First-principles data

RhSr2O4 in I4/mmm, external pressure of 10 GPa / GGA-PBEsol / lattice constant a: 3.796 Å / lattice parameter c: 12.27 Å / density ρ: 6.424 g/cm3 / mean nearest-neighbor separation: 2.056 Å / minimum first-shell distance around Sr: 2.339 Å / longest Sr bond length in the first coordination shell: 2.693 Å; vs observed: RhSr2O4 (K2MgF4 type, I4/mmm) at ambient pressure: a = 3.85, c = 12.9 Å
Ni2Pd in P-3m1 / GGA-PBEsol / elastic stiffness coefficient c13: 133.9 GPa / elastic stiffness coefficient c33: 368.4 GPa / elastic stiffness coefficient c44: 82.08 GPa / intraband plasma frequency ω_p (isotropic average): 6.463 eV / ab-plane unscreened plasma frequency: 6.640 eV / Drude ħω_p (c-axis component): 6.093 eV
NbSe2, sheet, +2% biaxial strain in its plane / GFN1-xTB (tight binding) / lowest ω_opt(Γ) (< 0 if imaginary): 107.7 cm^-1
Al2CoLa3O9 in P4/mmm / GGA-PBEsol / density ρ: 6.949 g/cm3 / mean nearest-neighbor separation: 2.037 Å / lattice constant a: 3.772 Å / lattice parameter c: 11.31 Å / average distance from the Co site to its 6 nearest neighbors: 1.886 Å
SbI3Cl8 in P-1, +1% strain along [100], no Poisson relaxation / PBE+D3(BJ) / mean nearest-neighbor separation: 2.448 Å / minimum first-shell distance around I: 2.386 Å / longest I bond length in the first coordination shell: 2.919 Å
AuLi4F5 in R-3m / GGA-PBE / hole effective mass (harmonic mean over directions): 0.887 mₑ
Sm-type Li, [0001] axis strained uniaxially by +1% / BLYP (remark: without LO-TO splitting) / highest optical phonon frequency at Γ: 271 cm^-1
MoWO6 in Cmm2, [100] axis strained uniaxially by -1% / GGA-PBE / longest O bond length in the first coordination shell: 1.815 Å / avg. transverse strain ε_T: 0.365 %
SnZrS2Se2, two-dimensional structure, biaxial in-plane strain ε = -1% / GGA-PBE / mean nearest-neighbor separation: 2.625 Å / thickness between the outermost atoms: 3.265 Å / minimum first-shell distance around Zr: 2.566 Å / longest Zr bond length in the first coordination shell: 2.765 Å
GaCo3Fe2 in P4/mmm / GGA-PBEsol / net spin moment: 1.59 μB per atom
WTiN in P3m1 / GGA-PBEsol / bulk modulus: 274 GPa
AlGaTi2 in Cmmm / GGA-PBE / V/N: 16.0 A^3/atom
Mo3TaAs4 in Cmc21 / r²SCAN / longest As bond length in the first coordination shell: 3.048 Å
Ga2BiLaO6 in P-3m1 / MACE-MPA-0 (machine-learned potential) / elastic stiffness coefficient c44: 88.72 GPa
Ni7Sm4Ge6 in Im-3m / GGA-PBE / lattice constant a: 8.313 Å
double perovskite WCaBa2O6 in Fm-3m, biaxially strained by +1.6% in the (001) plane, cell otherwise fixed / GGA-PBEsol / calculated min. direct gap: 2.801 eV; vs observed: unstrained WCaBa2O6 (I4/m): band gap = 3.6 eV (powder, diffuse reflectance)
SiBr4 in P21/c / HSE / calculated E_gap: 5.30 eV
MgO in P42/mnm, at the lattice parameters of ZnO / PET-MAD-S 1.6 (machine-learned potential) / lowest ω_opt(Γ) (< 0 if imaginary): 108.1 cm^-1
rhombohedral TiBaO3 in R3m, ε_biax = +1.6% in the (10-10) plane / GW (G0W0@PBE) / calculated E_gap: 4.32 eV; vs observed: TiBaO3 (P4mm): band gap = 3.3 eV (n-type)
FeRb6Sb3 in P21/m / GGA-PBE / maximum local spin moment: 2.760 μB
baddeleyite-type NbNO in P21/c / GGA-PBEsol / lattice constant a: 4.951 Å / b: 5.019 Å / lattice parameter c: 5.166 Å / density ρ: 6.456 g/cm3 / mean nearest-neighbor separation: 2.004 Å / β angle of the conventional unit cell: 99.92 deg; vs observed: a = 4.97, b = 5.033, c = 5.193 Å (298 K, X-ray diffraction, on the paper's own axes)
PtIrMoW in Pmm2 / LAK / calculated E_gap: 0.00 eV
MoW3S7Te, two-dimensional structure, biaxial in-plane strain ε = -1.2% / PET-OMat-S (machine-learned potential) / strain energy E_s: 4.030 meV atom⁻¹ / average in-plane stress (tensile positive): -1.834 N/m
δ-MoN in P63mc, [1-100] axis strained uniaxially by -1% / PET-MAD-S 1.6 (machine-learned potential) (remark: doubtful: the cells may differ in a second way, such as a distortion that only some of them made, so their differences needn't come from the stated change) / strain energy E_s: -8.552 meV atom⁻¹ / tension-positive uniaxial stress: -2.304 GPa
Al2CdPdLi4 in R3m / PET-OMAD-S (machine-learned potential) / ΔH_f: -0.37 eV/atom
simple cubic Bi in Pm-3m / PET-OMAD-S (machine-learned potential) / V/N: 33.3 A^3/atom; vs observed: Bi (R-3m): volume = 35.38 Å³/atom (diffraction)
LaNaAsI in P4/mmm / r²SCAN / bulk modulus: 43 GPa
Zr2HfBa3O9 in Cmmm / GGA-PBE / conduction-band effective mass: 0.49 mₑ
CdSiNSb in P3m1 / PBEsol0 / calculated E_gap: 0.85 eV
GaB3N3P in P3m1, on the lattice of AlB3N3P / HSE06@PBE / calculated E_gap: 1.30 eV
NaPO3 in R-3c, -3% biaxial strain in the (0001) plane / r²SCAN / avg. in-plane stress (+ = tension): -2.976 GPa
CoMnSe in F-43m / SevenNet-l3i5 (machine-learned potential) / V/N: 14.9 A^3/atom